rev-vdW-DF2 run on Pb1 Sc2 Te4 (R-3m) (remark: doubtful: it includes the strain energy of another functional's geometry) finished: formation energy = -0.9 eV/atom
PET-MAD-S 1.6 (machine-learned potential) run on ScInN2 (P2/m) finished: formation energy = -1.1 eV/atom
WC run on ordered Li0.5Na0.5TaO3 (R3) finished: hole mass (harmonic mean over directions) = 2.347 m_e
PBE+D3(BJ) run on Al1 In1 O3 (R3m) (remark: doubtful) finished: hole mass (harmonic mean over directions) = 2.463 m_e
r²SCAN+rVV10 run on ordered WGe0.5Si1.5 (Amm2), +2% uniaxial strain along [100] (remark: doubtful: the k-mesh, or the interpolation on it, may be too coarse) finished: density of states within about 0.2 eV of the Fermi level = 0.091 states/eV per atom
LDA run on ordered Mg2Si0.5Ge0.5 (R-3m) finished: volume = 21 Å³/atom
HSE06@PBE run on Na1 Sb2 Se4 Tl1 (C2/m), +2% uniaxial strain along [001], other dimensions held finished: calculated smallest direct gap = 1.002 eV
PW91 run on ordered ZnS0.5Te0.5 (P-4m2) finished: volume = 24 Å³/atom
PET-MAD-S 1.6 (machine-learned potential) run on Cd2 Hg1 S3 (P3m1) finished: volume = 26 Å³/atom
PBE run on Ga3AlN4 (P-43m), +0.5% uniaxial strain along [111] finished: lowest optical phonon at the zone centre (negative if imaginary) = 185.7 cm⁻¹, mean electronic relative permittivity = 5.622, long-wavelength refractive index (mean over directions) = 2.371, birefringence (extraordinary less ordinary index) = 0.008
PBE run on B2 ScRu, at 8 GPa finished: density of states within about 0.2 eV of the Fermi level = 0.856 states/eV per atom, mean Fermi velocity = 5.485 10⁵ m/s
PBE run on zirconium monosulfide (P4/nmm), +2% biaxial strain in the (100) plane finished: volume = 18 Å³/atom [lab value: unstrained ZrS (P4/nmm): volume 19.88 Å³/atom (diffraction)]
PBE+D3(BJ) run on Cl4 Cu1 Zn1 (P-4m2) finished: formation energy = -0.9 eV/atom
PBEsol run on Fe2 Ni3 Ru3 (Pmmm), +2.4% uniaxial strain along [010] finished: magnetic moment = 0.8 μB/atom
PBEsol run on AlB2-type YB2 (P6/mmm) finished: lattice constant a = 3.275 Å, lattice constant c = 3.819 Å, density = 5.174 g/cm³, mean distance to the nearest neighbour = 2.156 Å [lab value: a = 3.298, c = 3.843 Å (hexagonal), density 5.05 g/cm³ (AlB2 type, calculated from the unit cell)]
PBE+D3(BJ) run on WMoSe2Te2 (Imm2) finished: electron effective mass = 0.49 m_e
PBEsol run on Mo1 S2 Sn1 Te2, 2D slab (remark: doubtful) finished: work function = 4.7 eV
AM05 run on VMn (Pm-3m), +1.8% shear strain between [001] and [110] finished: mean Fermi velocity = 4.973 10⁵ m/s
MACE-MPA-0 (machine-learned potential) run on Hf1 Nb1 O6 Pb2 (P4mm) finished: shear modulus (Hill average) = 38.96 GPa, Young's modulus (Hill average) = 104.6 GPa, elastic constant C11 = 182.6 GPa, elastic constant C12 = 103.0 GPa, elastic constant C13 = 75.21 GPa, elastic constant C33 = 139.4 GPa
r²SCAN run on HfTi3Si3Ge (Pm) (remark: doubtful: it includes the strain energy of another functional's geometry) finished: formation energy = -0.8 eV/atom
rev-vdW-DF2 run on Re1 S4 V1 (P-6m2) finished: density = 5.990 g/cm³, mean distance to the nearest neighbour = 2.373 Å, lattice constant a = 3.173 Å, lattice constant c = 11.62 Å, mean distance from the V site to its 6 nearest neighbours = 2.347 Å
LDA run on Ag3 Pd1 (Cmmm) finished: density of states within about 0.2 eV of the Fermi level = 0.306 states/eV per atom, mean Fermi velocity = 8.821 10⁵ m/s
PET-OMAD-S (machine-learned potential) run on WMo3N2 (Cm), -4.5% biaxial strain in the (001) plane finished: volume = 11 Å³/atom
HSE06@PBE run on GeSe, sheet, on the lattice of GeS finished: ionization potential = 4.4 eV